[PBE+D3(BJ)] VHfS4 (#10): net moment = 0.17 μB per atom
[HSE06] LiH (#225), (110) slab, 14.2 Å thick film: electron affinity = 0.94 eV
[LDA] VSi2 (#151): density of states within about 0.4 eV of the Fermi level = 0.467 states/eV per atom
[PBE] SrCdGeTe4 (P-42m): lattice constant a = 8.396 Å, lattice constant c = 6.986 Å, density = 5.280 g/cm³, mean distance to the nearest neighbour = 2.801 Å, shortest distance between two atoms = 2.640 Å
[PBE] GeC5Si2 (#8): energy of formation = 0.27 eV per atom
[LDA] Ni2CoSi6 (#71), (100) slab, 5.6 Å thick film (remark: doubtful): density of states within about 0.2 eV of the Fermi level = 0.493 states/eV per atom
[PBEsol] ordered AlAs0.5Sb0.5 (#160), (11-20) slab, 6.3 Å thick film: surface energy = 0.70 J/m²
[PBEsol] Hf6C5 (#12), (110) slab, 9.3 Å thick film: density of states within about 0.2 eV of the Fermi level = 0.408 states/eV per atom
[PBE] MoSi2-type AlAu2, (001) slab, 8.8 Å thick film: calculated band gap = 0.00 eV [experimental value: bulk AlAu2 (phase not stated): band gap 0 eV (metallic, no gap)]
[PBE] V4TaHf (#216), Ti dopant on a Ta site (Ti(Ta)), 1 out of 4 (remark: doubtful): density of states within about 0.4 eV of the Fermi level = 1.610 states/eV per atom
[r2SCAN] Pb2Ag5O6 (#162), neutral Pb-on-Ag antisite (PbAg) (3-fold site), 26-site supercell: density of states within about 0.4 eV of the Fermi level = 0.151 states/eV per atom
[optB86b-vdW] BiSbTe3 (#160) (remark: doubtful: it includes the strain energy of another functional's geometry): energy of formation = -0.17 eV per atom
[revPBE] epsilon-CoSi, (001) slab, 4.4 Å thick film: work function = 4.50 eV [experimental value: CoSi (P213): work function 4.87 eV (polycrystal)]
[LDA] GaInNAs, (11-20)-oriented slab, around 7 Å in thickness, indices relative to the ordered structure's axes, outermost As exchanged for P: ionization potential = 4.85 eV
[LDA] AlGaInN3 (#156), (11-20) slab, 4.9 Å thick film: ionization potential = 5.39 eV
[PBEsol] NbZrHfN3 (#156): density of states within about 0.2 eV of the Fermi level = 0.342 states/eV per atom, shear modulus (Hill average) = 167.4 GPa, Young's modulus (Hill average) = 421.5 GPa, elastic constant C11 = 498.6 GPa, elastic constant C12 = 158.3 GPa, elastic constant C13 = 214.8 GPa
[PBE0@PBE] MgPb3I8 (P2/m), sheet, 2 layers: ionization potential = 6.92 eV
[PBE] Hf3N2 (#160), (11-20) slab, 4.8 Å thick film: density of states within about 0.2 eV of the Fermi level = 0.770 states/eV per atom
[PBEsol] brookite TiO2 (#61), (010) slab, 13.8 Å thick film: electron affinity = 5.51 eV [experimental value: TiO2 (phase not stated): electron affinity 4.1 eV (from conduction band minimum versus vacuum)]
[PBEsol] fluorite-type CoSi2 (Fm-3m), Pt substituting for Co, 1 in 8: lattice constant a = 5.364 Å, mean distance from the doped site to its 8 nearest neighbours = 2.451 Å, change in volume per atom = 2.948 %
[vdW-DF-cx] InSbTeSe2, two-dimensional crystal (remark: doubtful: it includes the strain energy of another functional's geometry): energy of mixing from InSbTe3 and InSbSe3 as such sheets = 25.03 meV/atom
[HSE06@PBE] In2SeS (R3m): calculated smallest direct gap = 0.969 eV
[HSE06@PBE] chalcopyrite GaAgS2, (110) slab, 8.0 Å thick film: calculated band gap = 2.79 eV [experimental value: bulk GaAgS2 (I-42d): band gap 2.7 eV (77 K, photoluminescence excitation)]
[PET-OMat-S (machine-learned potential)] ZrMoN2 (P-6m2): lowest optical phonon at the zone centre (negative if imaginary) = 149.4 cm⁻¹
[PBE] M'-type TaYO4, neutral missing Ta atom (VTa), 24-site supercell: net spin moment of the cell = 5 μB, largest spin moment on one atom = 1.024 μB
[LDA] NaLiSe (F-43m), (110) surface, 9.2 Å film (remark: doubtful: it includes the strain energy of another functional's geometry): surface energy = 0.43 J/m²
[PBEsol] GeBiSbTe4, B dopant on a Ge site (BGe) in a sheet, 1 out of 4 (remark: doubtful): work function = 4.46 eV
[PBE] AlIn2AsSb2 (#156), (11-20) slab, 4.5 Å thick film: mean distance to the nearest neighbour = 2.642 Å, distance between the film's outermost nuclei = 3.200 Å, shortest distance between two atoms = 2.430 Å
[SevenNet-l3i5+D3(BJ) (machine-learned potential)] ZrHfGeSiO8 (#82): elastic constant C44 = 75.05 GPa, highest zone-centre vibration of the computed cell = 826.6 cm⁻¹, energy of mixing from Zr2GeSiO8 and Hf2GeSiO8 in the I-4 structure = 1.814 meV/atom, Poisson's ratio (Hill average) = 0.329, longitudinal speed of sound in a polycrystal = 7.183 km/s, transverse speed of sound in a polycrystal = 3.624 km/s
[PET-OMat-S (machine-learned potential)] YbBaPBr (#160) (remark: doubtful: it relaxed to a cell whose proportions differ from the given one's by over 8%): energy of formation = -1.47 eV per atom
[PBE] AlSb, (110) slab, 8.7 Å thick film: ionization potential = 4.69 eV [experimental value: ionisation energy 5.22 eV ((110) face)]
[HSE06@PBE] GaSe, two-dimensional crystal: electron affinity = 3.34 eV